Formula  Symmetry  Case  expt.  Method  Remark  Result
TaRh  Pmma  -  -  RPA@r2SCAN  -  formation energy from the elements -0.46 eV/atom
VCuAl  P4/nmm  -  -  rSCAN  -  density of states within about 0.4 eV of the Fermi energy 0.534 states/eV per atom
Hf2Cu2SnSiP2  P-4m2  -  -  DFT-HSE06  -  calculated bandgap 0.00 eV
Ga3In3P4As2  C222  1/1 SL  -  DFT-HSE06  -  V/N 23.7 Å^3/atom
VTiN2  R-3m  4/4 SL  -  PET-OMat-S (machine-learned potential)  -  V/N 9.2 Å^3/atom
Cu4AgCo  C2/m  2/2 SL  -  HISS  -  density of states within about 0.4 eV of the Fermi energy 0.241 states/eV per atom; spin polarization around the Fermi energy -5.87 %; max. atomic spin moment m_s 1.935 μ_B
ZnHg3SeSTe2  P3m1  1/1 SL  -  Stillinger-Weber (force field)  -  elastic tensor component C44 17.89 GPa; highest phonon frequency at q = 0 for the cell used in the calculation 329.8 cm-1; ν_H 0.343; longitudinal wave velocity of the polycrystalline aggregate 3.184 km s⁻¹; polycrystalline shear wave velocity 1.556 km s⁻¹; θ_D from elastic constants 170.1 K
scheelite hafnium germanate  -  -  -  TASK  -  onset of the high-absorption region (α ≥ 10/μm) 6.258 eV; spectral reflectance at 589 nm 10.39 %; refractive index n (λ = 589 nm) 1.952; absorption index k at 589 nm 0.000; refractive index n (λ = 193 nm) 2.524; absorption index k at 193 nm 0.286
In3P2As  I-4m2  -  -  evGW@r2SCAN  -  calculated bandgap 0.99 eV
SnZr3  P6_3/mmc  -  SnZr3 (Pm-3n): volume 22.31 Å³/atom (diffraction)  DFT-r2SCAN  -  V/N 22.3 Å^3/atom
Co2Ir2Rh  P4/m  1 + 1 superlattice  -  PET-OMat-S (machine-learned potential)  -  G_Hill 141.9 GPa; isotropic Young's modulus in the Voigt–Reuss–Hill (VRH) scheme 347.1 GPa; ν_H 0.223; longitudinal wave velocity of the polycrystalline aggregate 5.072 km s⁻¹; polycrystalline shear wave velocity 3.028 km s⁻¹; θ_D from elastic constants 424.5 K
MgCd3Se2S2  R3m  4/4 SL  -  r2SCAN+D4  doubtful: it includes the strain energy of another functional's geometry  formation energy from the elements -0.97 eV/atom
Pd4Mn4Co2PtFe  P1  2/2 SL  -  DFT-r2SCAN  not the ground state  V/N 14.3 Å^3/atom
Zn2MgCaO2S2  P3m1  2/2 SL  -  sX-LDA  -  calculated bandgap 2.43 eV
MgHfZrIn  Pmma  1 + 1 superlattice  -  DFT-r2SCAN  -  V/N 21.5 Å^3/atom
PdTeSe  P-3m1  2/2 SL  -  r2SCAN+D3(BJ)  -  density 7.840 g/cm^3; average nearest-neighbor distance 2.606 Å; cell length a 3.912 Å; lattice parameter c 10.00 Å; average distance d_avg from Te to the 3 nearest atoms 2.650 Å; average distance d_avg from Se to the 3 nearest atoms 2.584 Å